| Compound | Symmetry | System | Method | Remark | Result | observed |
|---|---|---|---|---|---|---|
| AgBSe2 | C2/c, #15 | - | HSE | - | theoretical direct gap Eg,dir 2.090 eV; hole effective mass (harmonic mean over directions) 1.108 mₑ | - |
| GdNi2P2 | I4/mmm | +0.8% uniaxial strain along [100] | GGA-PBEsol | - | net magnetization 1.38 μB per atom | - |
| tetragonal CaTiO3 | I4/mcm, #140 | - | SCAN | doubtful | CBM effective mass 0.87 mₑ | - |
| Nb3Mo3SnGe | R3, #146 | - | vdW-DF3-opt1 | - | E_f -0.21 eV/atom | - |
| CH7Ga3O | P-1 | - | rVV10 | - | lattice parameter a 6.465 Å; b-axis lattice constant 6.817 Å; cell length c 8.612 Å; mass density 2.334 g cm⁻³; average nearest-neighbor distance 1.506 Å | - |
| Ca2N | R-3m, #166 | - | rev-vdW-DF2 | - | density of states N(E) averaged over approximately EF ± 0.2 eV 0.306 states/eV per atom; Fermi velocity averaged over the Fermi surface 4.559 10⁵ m/s | - |
| BaNiO3 | P63mc, #186 | +0.75% biaxial strain in the (0001) plane | PET-MAD-S 1.6 (machine-learned potential) | doubtful | total energy per atom referenced to zero strain 1.018 meV atom⁻¹; ⟨σ∥⟩ (tension positive) 1.600 GPa | - |
| Hf2TiGeO8 | Cmmm, #65 | - | DD-RSH-CAM | - | theoretical direct gap Eg,dir 4.443 eV | - |
| CdCoAl4O8 | F-43m | - | MACE-MPA-0 (machine-learned potential) | - | cell volume per atom 10.3 Å³/atom | - |
| TiRuBi2O8 | Amm2, #38 | - | SevenNet-0 (machine-learned potential) | - | cell volume per atom 13.6 Å³/atom | - |
| FePt4PdP | P4/mmm, #123 | - | r²SCAN | - | net magnetization 0.00 μB per atom | - |
| C4H8N10O8 | P-1, #2 | -0.8% biaxial strain in the (010) plane | DFT-LDA | doubtful | CBM effective mass 4.52 mₑ | - |
| orthorhombic MnAl6 | - | - | HSE | - | cell volume per atom 15.0 Å³/atom | - |
| Cu3AsS4 | Pm, #6 | - | r²SCAN | - | cell volume per atom 18.4 Å³/atom | Cu3AsS4 (Pmn21): volume = 18.37 Å³/atom (diffraction) |
| SrAl2SnO6 | P4/mmm | - | mBEEF | - | E_f -2.48 eV/atom | - |
| RbKCdO2 | I4mm | -1.5% biaxial strain in the (001) plane | r²SCANh | - | theoretical direct gap Eg,dir 2.760 eV; optical transition energy (median) 7.104 eV | - |
| ordered Ga0.5Al0.5As0.5Sb0.5 | P3m1, #156 | on the lattice of GaAlPSb | GGA-PBEsol | - | GH 31.98 GPa; VRH Young's modulus 83.91 GPa; elastic modulus C11 117.8 GPa; elastic modulus C12 54.55 GPa; elastic modulus C13 43.17 GPa; elastic modulus C33 153.0 GPa | - |
| LiVSe2 | R3m, #160 | +1.5% biaxial strain in the (0001) plane | mBJ | - | CBM effective mass 0.92 mₑ | - |
| ZnSe | Fm-3m | at 4 GPa | HSE | - | density of states N(E) averaged over approximately EF ± 0.2 eV 0.141 states/eV per atom | - |
| PbIn2O4 | Fd-3m, #227 | - | GGA-PBEsol | - | E_f -1.49 eV/atom | - |
| FeGa2Al6 | P-62m, #189 | - | HSE12s | doubtful: it relaxed to a cell whose proportions differ from the given one's by over 8% | cell volume per atom 16.1 Å³/atom | - |
| Mn2CoSi | I4/mmm | - | SevenNet-l3i5 (machine-learned potential) | without LO-TO splitting | highest phonon wavenumber at q = 0 (without LO–TO splitting) 406 cm^-1 | - |
| BaNiS2O8 | R-3, #148 | - | MS0 | - | E_f -1.94 eV/atom | - |
| ordered Pt3In0.5Al0.5 | P4/mmm, #123 | - | GGA-PBEsol | - | E_f -0.54 eV/atom | - |
| Ba2NiI | P21/m, #11 | on the lattice of Sr2NiI | GGA-PBEsol | - | density of states N(E) averaged over approximately EF ± 0.2 eV 0.777 states/eV per atom | - |
| C8H8Br4 | P21/c | - | r²SCAN+rVV10+SOC | - | cell volume per atom 12.9 Å³/atom | volume = 13.40 Å³/atom (173 K, diffraction) |
| MgPb4S5 | R-3m, #166 | - | r²SCAN+rVV10 | - | theoretical direct gap Eg,dir 0.889 eV | - |
| In3Se2S | P3m1, #156 | at 6 GPa | HSE06+D3 | - | lattice parameter a 3.838 Å; cell length c 23.39 Å; mass density 5.949 g cm⁻³; average nearest-neighbor distance 2.546 Å; minimum first-shell distance around In 2.485 Å; longest In bond length in the first coordination shell 2.714 Å | - |
| CaLiGa3 | I-4m2 | - | OFR2 | - | density of states N(E) averaged over approximately EF ± 0.2 eV 0.345 states/eV per atom | - |
| VWS3Se | P3m1, #156 | at 4 GPa | HSE06+D3(BJ) | - | net magnetization 0.17 μB per atom | - |
| K2HgGeSe4 | I-42m, #121 | - | TPSS | - | E_f -0.74 eV/atom | - |
| Fe3CoSi4 | R3, #146 | +3.6% biaxial strain in the (0001) plane, other dimensions held | OFR2 | - | net magnetization 0.38 μB per atom | - |